DFT results

We ran DFT (PBE) on Bi1 P2 Rb1 Se6 in P2_1, #4 and found that its average volume per atom is 31 Å³/atom.
When TaNbCN in R3m (-1% biaxial strain in the (10-10) plane) is calculated with DFT (PBE), the average volume per atom is 11 Å³/atom.
We ran DFT (PBEsol) on Co1 Cu1 Ni1 in I4mm, #107 and found that its average volume per atom is 11 Å³/atom.
We ran r2SCAN meta-GGA on chalcopyrite zinc germanium arsenide and found that its average volume per atom is 22 Å³/atom. In experiments on ZnGeAs2 (I-42d), the volume is 22.40 Å³/atom (diffraction).
When InSbSeTe2 in R3m is calculated with PBE+D3(BJ), the average volume per atom is 29 Å³/atom.
We ran GFN1-xTB (tight binding) on As2 In3 P1 in Imm2, #44 and found that its average volume per atom is 28 Å³/atom.
We ran DFT (PBE) on Li4 O4 W1 in I4/m, #87 and found that its average volume per atom is 10 Å³/atom.
We ran DFT (PBEsol) on Ga1 In3 N4 in P3m1, #156 and found that its average volume per atom is 14 Å³/atom.
When Mo2 Nb2 W1 in I4/mmm, #139 (uniaxial strain ∥ [100]: -1.5%) is calculated with PET-OMat-S (machine-learned potential), the average volume per atom is 17 Å³/atom.
When In2 N1 Sb1 in P-4m2, #115 is calculated with vdW-DF-C09, the average volume per atom is 24 Å³/atom.
We ran PET-MAD-S 1.6 (machine-learned potential) on Al2 N1 P1 in P3m1, #156 (+2% biaxial strain parallel to (0001)) and found that its average volume per atom is 15 Å³/atom.
When CuPt-ordered InGaSb2 is calculated with DFT-LDA, the average volume per atom is 31 Å³/atom.
We ran DFT (PBEsol) on Pt2 Sn1 Zn1 in F-43m, #216 (under 4 GPa) and found that its average volume per atom is 16 Å³/atom.
We ran DFT (PBEsol) on Ge3 Si1 in C2/m, #12 (-2% biaxial strain parallel to (001)) and found that its average volume per atom is 22 Å³/atom.
When zinc blende indium antimonide (uniaxial strain ∥ [110]: +2%) is calculated with MACE-MPA-0 (machine-learned potential), the average volume per atom is 36 Å³/atom. Experiment gives unstrained InSb (F-43m) a volume of 34.12 Å³/atom (diffraction).
When Ni3In2S2 in R-3m is calculated with PET-MAD-S 1.6 (machine-learned potential), the average volume per atom is 16 Å³/atom.
We ran DFT (PBEsol) on M-YTaO4 in C2/c and found that its average volume per atom is 12 Å³/atom. When YTaO4 (P2/c) is measured, the volume is 12.25 Å³/atom (diffraction).
When skutterudite-type NiSb3 is calculated with r2SCAN meta-GGA, the average volume per atom is 24 Å³/atom.
We ran DFT (PBEsol) on TaNbW2As8 in Cm (-2% biaxial strain in the (100) plane) and found that its average volume per atom is 17 Å³/atom.
We ran DFT (PBE) on A-site-ordered perovskite calcium copper titanate (-0.75% biaxial strain parallel to (001)) and found that its average volume per atom is 10 Å³/atom. In the lab, unstrained CaCu3Ti4O12 (Im-3) shows a volume of 10.09 Å³/atom (diffraction).
When sodium antimonate in Cmcm, #63 is calculated with DFT (PBEsol), the average volume per atom is 12 Å³/atom. When NaSbO3 (R-3) is measured, the volume is 12.92 Å³/atom (diffraction).
When VSn2Se6 in P-3m1 is calculated with PBE+D3(BJ), the average volume per atom is 23 Å³/atom.
When Al1 As2 Ga2 P1 in Imm2, #44 (+0.5% biaxial strain parallel to (001)) is calculated with RPBE, the average volume per atom is 24 Å³/atom.
When Mo2 Nb1 Ta1 W2 in Amm2, #38 (-0.8% biaxial strain parallel to (100)) is calculated with MACE-MPA-0 (machine-learned potential), the average volume per atom is 16 Å³/atom.